## YScIn2N4 in R3m, #160, +3% biaxial strain in the (0001) plane, other dimensions held
DFT (r2SCAN) results
remark: doubtful: two programs disagree under PBEsol
energy relative to the unstrained structure: 30.30 meV per atom

## Cd7Se6Te in R3m, #160
Stillinger-Weber (force field) results
G_H: 28.50 GPa
VRH Young's modulus: 72.08 GPa
elastic stiffness coefficient c11: 90.20 GPa
elastic stiffness coefficient c12: 31.95 GPa
elastic stiffness coefficient c13: 29.61 GPa
elastic stiffness coefficient c33: 96.64 GPa

## Mg7MnO8 in P4/mmm
DFT (r2SCAN) results
atomic volume: 9.5 A^3/atom

## BaCa3Se4 in P4/mmm
hybrid DFT (HSE06) results
atomic volume: 29.2 A^3/atom

## RbSc2TlSe4 in P-6m2, #187
PET-OMAD-S (machine-learned potential) results
G_H: 24.67 GPa
VRH Young's modulus: 62.41 GPa
elastic stiffness coefficient c11: 73.01 GPa
elastic stiffness coefficient c12: 27.51 GPa
elastic stiffness coefficient c13: 28.35 GPa
elastic stiffness coefficient c33: 85.16 GPa

## Y2Mn3CoGa4 in P-4m2, #115
DFT (r2SCAN) results
remark: not the ground state
DOS within ~0.2 eV of E_F: 0.575 states/eV per atom
spin polarisation near the Fermi level: -3.57 %
maximum spin magnetic moment on a single atom: 3.816 μB

## Ti2CrCoPt2Al2 in Pmmm, #47, +1.5% uniaxial strain along [100]
PET-OMat-S (machine-learned potential) results
atomic volume: 14.2 A^3/atom

## IrSnTe in P21/c, #14
DFT (LDA) results
remark: doubtful: it includes the strain energy of another functional's geometry
ΔH_f: -0.37 eV/atom

## CrIr2Te4 in C2/m, #12
DFT (PBEsol) results
ΔH_f: -0.15 eV/atom

## Pb6Zn4Se4TeS5 in Pm
DFT (r2SCAN) results
average of the 6 shortest interatomic distances from the Zn site: 2.933 Å

## Bi2GeO5 in Cmc21, -1.5% biaxial strain in the (001) plane
DFT (r2SCAN) results
cell parameter a: 15.50 Å
unit cell dimension b: 5.439 Å
c-axis length: 5.444 Å
density: 8.260 g/cm3
average nearest-neighbor distance ⟨d_NN⟩: 1.961 Å
min. Ge–1NN distance: 1.727 Å
expt.: Bi2GeO5 (Cmc21): a = 15.667, b = 5.493, c = 5.376 Å (diffraction, on the paper's own axes)

## Sr2ScRuO6 in P4/mmm, #123, P4/mmm order with 33% unlike pairs
SevenNet-0 (machine-learned potential) results
atomic volume: 13.2 A^3/atom

## C10H6In2F4N4 in C2/m, #12
DFT (LDA) results
theoretical band gap E_g: 3.04 eV

## Ba4SbTe2I in I4/mmm, #139
DFT (PBEsol) results
directional harmonic mean hole mass ⟨1/m_h*⟩⁻¹: 0.322 m_0
G_H: 15.98 GPa
VRH Young's modulus: 40.36 GPa
elastic stiffness coefficient c11: 74.43 GPa
elastic stiffness coefficient c12: 7.21 GPa

## ordered In0.25Ga0.375Al0.375As in P3m1, #156, P3m1 order with 40% unlike pairs
PET-MAD-S 1.6+D3(BJ) (machine-learned potential) results
atomic volume: 23.9 A^3/atom

## CoCuBi in F-43m, #216
DFT (LDA) results
DOS within ~0.2 eV of E_F: 0.949 states/eV per atom
mean carrier speed at the Fermi energy: 4.330 10⁵ m/s
maximum spin magnetic moment on a single atom: 0.000 μB

## TiCoGe in P-62m, #189
TM results
DOS within ~0.2 eV of E_F: 0.704 states/eV per atom
spin polarisation near the Fermi level: 16.86 %
maximum spin magnetic moment on a single atom: 0.289 μB

## ordered Mg0.5Zn0.5S0.5Se0.5 in R3m, #160, -2% biaxial strain in the (10-10) plane
HSE06@PBE results
theoretical band gap E_g: 2.98 eV

## Rh4AgCu in Amm2, #38
PBEsol+DMFT results
largest paramagnetic-state d-shell local moment at long times: 0.245 μB
largest instantaneous d-shell moment m_inst: 1.296 μB
quasi-particle mass in units of the bare band mass: 1.297

## Sr2ZrPdO6 in P4/mmm, #123, P4/mmm order with 33% unlike pairs
DFT (r2SCAN) results
atomic volume: 13.4 A^3/atom

## LaMnGe in Pmmn, #59, spins 90° spiral
DFT (r2SCAN) results
DOS within ~0.4 eV of E_F: 0.612 states/eV per atom
maximum spin magnetic moment on a single atom: 3.894 μB
expt.: LaMnGe (P4/nmm): ordered moment 2.41 μB (for Mn, 280 K, neutron powder diffraction)

## ordered Hg0.8Cd0.2S0.6Se0.4 in R3m, #160
vdW-DF results
DOS within ~0.2 eV of E_F: 0.384 states/eV per atom

## Al2GaPAs2 in Imm2, #44, +2.25% shear strain between [100] and [001]
HSE06+D3(BJ) results
theoretical minimum direct band gap: 2.433 eV

## CaSn2Zn3O6 in P4mm, #99
DFT (LDA) results
ΔH_f: -1.67 eV/atom